Calculations on AuIn$_2$ intermetallic [Fm$\bar{3}$m, #225] (biaxially strained by +3% in the (111) plane) with GGA-PBEsol (remark: doubtful) yield a resistivity ρ at 300 K of 8.2 micro-ohm cm. Experimentally, unstrained AuIn2 (Fm-3m) has a resistivity of 8 μΩ cm (295 K, quoted from Jan et al.).
With MACE-MPA-0 (machine-learned potential), we obtain for cubic zinc monosulfide (+1% axial strain in the [110] direction) an energy relative to the unstrained structure of 0.521 meV/atom and a uniaxial normal stress (compression negative) of 0.826 GPa.
With GGA-PBEsol, we obtain for KNbO2 [P63/mmc] a static k value of 11.4.
Calculations on W$_3$Ta intermetallic [P4$_2$/mmc, #131] with EAM (force field) yield a lowest Γ-point phonon frequency excluding acoustic modes (imaginary reported as negative) of 99.07 1/cm.
With r2SCAN meta-GGA, we obtain for B2 AuMg [Pm$\bar{3}$m, #221] a C$_{44}$ of 56.33 GPa, a ħω_p (directional average) of 9.001 eV, a (ρλ)_avg over directions of 8.793 10⁻¹⁶ Ω m², a VRH Poisson's ratio of 0.342, a polycrystalline longitudinal sound velocity of 3.594 km s⁻¹ and an aggregate shear-wave velocity V$_S$ of 1.761 km s⁻¹.
With AM05, we obtain for GaAl2AsSb2 [I-4m2] a CBM effective mass of 0.07 m₀.
With GGA-PBEsol, we obtain for LaCu$_2$ intermetallic [P6/mmm, #191] (under an applied pressure of 2.5 GPa) a lattice parameter a of 4.248 Å, a lattice constant c of 3.674 Å, a volumetric mass density of 7.694 g/cm^3, an average nearest-neighbour interatomic distance of 2.656 Å, a shortest Cu–X distance (X in the first shell) of 2.453 Å and a longest center-to-vertex distance in the Cu coordination polyhedron of 2.453 Å. Experiment gives LaCu2 (P6/mmm) at ambient pressure a = 4.345, c = 3.819 Å (diffraction).
With GGA-PBEsol, we obtain for sudburyite (palladium monoantimonide) a volumetric mass density of 9.400 g/cm^3, an average nearest-neighbour interatomic distance of 2.740 Å, a lattice parameter a of 4.085 Å, a lattice constant c of 5.579 Å and an average of the 6 shortest interatomic distances from the Sb site of 2.740 Å. When it is measured, the density is 9.41 g/cm³ (sudburyite, calculated from X-ray cell) and a = 4.078, c = 5.592 Å (B8_1 (NiAs type)).